1T-MoTe2 in P-3m1
functional: r²SCAN+rVV10, harmonic
r2SCAN wavenumber of the lowest Γ-point optical phonon (negative when imaginary): 115 cm⁻¹
frequency of the top phonon branch at Γ at the r2SCAN level, ignoring LO-TO splitting: 255 cm⁻¹
lowest cell-doubling phonon frequency (r2SCAN, negative if imaginary): -183 cm⁻¹
largest imaginary phonon frequency from dispersion-corrected r2SCAN (given as negative, 0 if none): -183 cm⁻¹
upper limit of the r2SCAN phonon spectrum: 256 cm⁻¹
measured: MoTe2 (P63/mmc): highest zone-centre phonon 290 cm⁻¹ (micro-Raman)

CuTiO3 in P-1, ion: Cu, by: vacancy, directions: 1
functional: a learned potential (on structures that it relaxed and DFT didn't)
Em(V_Cu) along the lowest-barrier path (MLIP): 0.40 eV

orthorhombic VRb2CsTe4 in Pnma
functional: r²SCAN+rVV10
total magnetic moment per atom: 0.00 μ_B/atom

cubic SnSc3N in Pm-3m, spin-orbit: if heavy
functional: the Boltzmann equation for a metal (on r²SCAN's electron-phonon coupling, with PBEsol's spin-orbit correction)
resistivity due to phonon scattering at 300 K, calculated with the r2SCAN functional and any correction for spin-orbit interaction: 31.44 uOhm cm
lowest principal value of ρe-ph at 300 K from r2SCAN with any correction for spin-orbit interaction: 31.44 uOhm cm
resistivity anisotropy ρ_max/ρ_min (r2SCAN, with any spin-orbit correction): 1.00
electron mean free path λ at 300 K (r2SCAN, with any SOC correction): 4.7 nm
electron transport relaxation time τtr at 300 K (Drude model, r2SCAN, incl. any SOC correction): 11.1 fs
r2SCAN resistivity of a square wire of width 8 nm at 300 K, including any spin-orbit correction: 52.1 uOhm cm

trigonal ZnAuRb in P-3m1, (01-12) surface plane
functional: DFT (LDA)
γ_surf: 0.50 J/m^2

WMoAlB2 in Cmcm
functional: DFT-r2SCAN
total magnetic moment per atom: 0.00 μ_B/atom

triclinic Cs3NiO4 in P-1, temperature: 300
functional: r²SCAN+U
r2SCAN+U BTE 4ph share of heat-carrying phonon scattering at T = 300 K: 16.1 %
r2SCAN+U BTE phonon MFP at 50% thermal conductivity accumulation at 300 K: 6.9 nm

tetragonal MgAs2P2 in P4_12_12
functional: r²SCAN+rVV10
volume: 21.3 A^3/atom